Simulation summary

HSE12s gives rhombohedral Ti1 W6 [R-3m, rhombohedral] a volume of 15.7 Å3/atom.
PET-OMAD-S (machine-learned potential) predicts that CaAg2Se4 [I41/a] has a volume of 24.4 Å3/atom.
LDA predicts that FeTe [P63/mmc] (remark: doubtful) has a volume of 17.8 Å3/atom. As measured, it has a volume of 17.67 Å³/atom (diffraction).
PBEsol predicts that hexagonal Al3 Cu2 Sc1 [P6/mmm, hexagonal] has a volume of 15.4 Å3/atom.
SevenNet-0 (machine-learned potential) gives trigonal As2 Cs1 K2 Rb3 [P3m1, trigonal] (-2% uniaxial strain along [0001]) a volume of 43.1 Å3/atom.
AM05 predicts that monoclinic As1 Sb3 Sn4 Sr2 [Cm, monoclinic] has a volume of 31.0 Å3/atom.
PBEsol gives orthorhombic Ba1 Cu1 [Cmcm, orthorhombic] a volume of 31.2 Å3/atom.
HSE06 predicts that monoclinic Ga1 Nb1 Ni4 [C2/m, monoclinic] (-2% biaxial strain in the (010) plane) (remark: doubtful: it relaxed to a cell whose proportions differ from the given one's by over 8%) has a volume of 12.1 Å3/atom.
PET-OMAD-S (machine-learned potential) predicts that alpha-Zn2V2O7 [C2/c] (+3% biaxial strain in the (001) plane) has a volume of 13.7 Å3/atom. When unstrained Zn2V2O7 (C2/m) is measured, the volume is 12.71 Å³/atom (diffraction).
PET-OMAD-S (machine-learned potential) predicts that Mg3Zn2Te5 [I-4m2] (+1.5% uniaxial strain along [001]) has a volume of 31.2 Å3/atom.
HSE06 predicts that tetragonal Au1 Ca1 Si1 Zn2 [I4mm, tetragonal] (-3.6% uniaxial strain along [100]) has a volume of 18.8 Å3/atom.
r²SCAN gives hexagonal P1 Pd1 Sr1 [P-6m2, hexagonal] a volume of 22.0 Å3/atom.